r2SCAN meta-GGA run on V6GeC3 (P21/m) finished: computed VBM–CBM gap = 0.00 eV
r2SCAN+U run on CaCr2O(PO4)2 (Pnma) finished: computed VBM–CBM gap = 2.21 eV
DD-r2SCANH with spin-orbit coupling run on BiCdO2Br (I4mm) finished: computed VBM–CBM gap = 3.15 eV [experiment: BiCdO2Br (alloy, I4/mmm): band gap 2.76 eV (nanostructure, diffuse reflectance)]
DD-r2SCANH with spin-orbit coupling run on Mg2GaSbN4 (Pc) finished: computed VBM–CBM gap = 3.52 eV
r2SCAN+U run on Ni2V8O15 (C2/c) finished: computed VBM–CBM gap = 0.00 eV
HSE06 hybrid DFT run on CdBeTe2 (P-4m2) finished: computed VBM–CBM gap = 2.35 eV
DD-r2SCANH with spin-orbit coupling run on Sc2ZrO5 (Pnma) finished: computed VBM–CBM gap = 4.94 eV
HSEsol run on Cu2CdSnTe2Se2 (Fmm2) finished: computed VBM–CBM gap = 0.51 eV
HSE06 hybrid DFT run on CdAl4As4Se (Cm) finished: computed VBM–CBM gap = 2.37 eV
HSE06+D3 run on ZrCl2 (P63/mmc) finished: computed VBM–CBM gap = 1.32 eV
HSE06 hybrid DFT run on Nd6C3F2 (C2/m) (remark: 4f levels left out) finished: computed VBM–CBM gap = 0.00 eV
G0W0 with spin-orbit coupling run on ReAlGe (I4mm) finished: computed VBM–CBM gap = 0.19 eV